{"compound": "KYSiSe2S2", "space_group": "P2_1, #4", "method": "LDA", "remark": "doubtful", "electron band mass [m₀]": 1.47}
{"compound": "YPdAu4", "space_group": "R3m, #160", "method": "SCAN", "calculated energy gap [eV]": 0.00}
{"compound": "AlNb2Mo", "space_group": "Fm-3m, #225", "method": "LDA", "enthalpy of formation [eV per atom]": -0.07}
{"compound": "Ni2AuTe6", "space_group": "P-31m", "method": "PBEsol", "compression modulus [GPa]": 67}
{"compound": "In5Te6", "space_group": "C2/m, #12", "system": "-4.5% (010) biaxial strain", "method": "HSE06", "mean atomic volume [Å3/atom]": 29.4}
{"compound": "Ta7Pt6", "space_group": "R-3m, #166", "system": "uniaxial [11-20] strain of -1.5%", "method": "PBEsol", "density of states within about 0.4 eV of the Fermi energy [states/eV per atom]": 0.691, "strain-induced change in total energy [meV per atom]": 5.173, "stress along the uniaxial loading direction (positive for tension) [GPa]": -6.776}
{"compound": "Ce4IrSeS2", "space_group": "P2/m, #10", "method": "PBEsol+SOC", "density of states within about 0.2 eV of the Fermi energy [states/eV per atom]": 3.448, "maximum local spin moment [μ_B]": 0.406, "largest absolute orbital contribution to an atom's magnetic moment [μ_B]": 0.343}
{"compound": "RuZn4Cd2", "space_group": "I4/mmm, #139", "method": "r2SCAN", "density of states within about 0.2 eV of the Fermi energy [states/eV per atom]": 0.394, "arithmetic mean of the Voigt and Reuss shear moduli [GPa]": 46.52, "VRH-averaged elastic modulus E [GPa]": 121.6, "C11 [GPa]": 189.7, "C12 [GPa]": 40.76, "C13 [GPa]": 85.25}
{"compound": "IrNiPd4", "space_group": "Amm2", "system": "+0.75% biaxial strain in the (001) plane", "method": "MACE-MPA-0 (machine-learned potential)", "mean atomic volume [Å3/atom]": 14.7}
{"compound": "Li2TiBr6", "space_group": "P-31m, #162", "method": "TASK", "remark": "doubtful", "electron band mass [m₀]": 4.03}
{"compound": "silica (SiO2)", "space_group": "P6_322, #182", "system": "uniaxial [11-20] strain of -2.4%", "method": "LDA", "remark": "doubtful: the cells may differ in a second way, such as a distortion that only some of them made, so their differences needn't come from the stated change", "hole conductivity effective mass (directional harmonic mean) [m₀]": 1.899}
{"compound": "Mo2In2C", "space_group": "P6_3/mmc, #194", "system": "+1% (0001) biaxial strain", "method": "r2SCAN", "a-axis length [angstrom]": 3.187, "lattice parameter c [angstrom]": 19.21, "crystal density [g cm⁻³]": 8.522, "mean nearest-neighbour distance [angstrom]": 2.414, "smallest first-neighbour distance of indium [angstrom]": 2.819, "first-shell In bond distance (max.) [angstrom]": 3.187}
{"compound": "Ru3Co2Rh3", "space_group": "Pmm2, #25", "system": "+1.5% shear, axes [010] and [001]", "method": "r2SCAN", "density of states within about 0.2 eV of the Fermi energy [states/eV per atom]": 1.063, "near-EF spin polarization [%]": 2.73, "maximum local spin moment [μ_B]": 1.939, "strain-induced change in total energy [meV per atom]": 0.994, "shear stress [GPa]": 1.604}
{"compound": "famatinite-type In0.75Ga0.25As", "system": "+3% uniaxial deformation along [001], cell otherwise fixed", "method": "r2SCAN", "mean nearest-neighbour distance [angstrom]": 2.562, "smallest first-neighbour distance of gallium [angstrom]": 2.499, "first-shell Ga bond distance (max.) [angstrom]": 2.499}
{"compound": "zircon gadolinium vanadate", "method": "PBEsol", "maximum local spin moment [μ_B]": 6.784}
{"compound": "RhAs", "space_group": "Pnma", "system": "+0.8% uniaxial strain along [001]", "method": "r2SCAN", "a-axis length [angstrom]": 5.665, "cell length b [angstrom]": 3.603, "lattice parameter c [angstrom]": 6.142, "crystal density [g cm⁻³]": 9.422, "mean nearest-neighbour distance [angstrom]": 2.426, "smallest first-neighbour distance of arsenic [angstrom]": 2.426, "experiment": "RhAs (Pnma): a = 5.65, b = 3.6, c = 6.06 Å (on the paper's own axes); unstrained RhAs (cherepanovite, Pnma): density 9.72 g/cm³ (natural mineral with minor Ru, Pt, Ni, calculated from X-ray cell)"}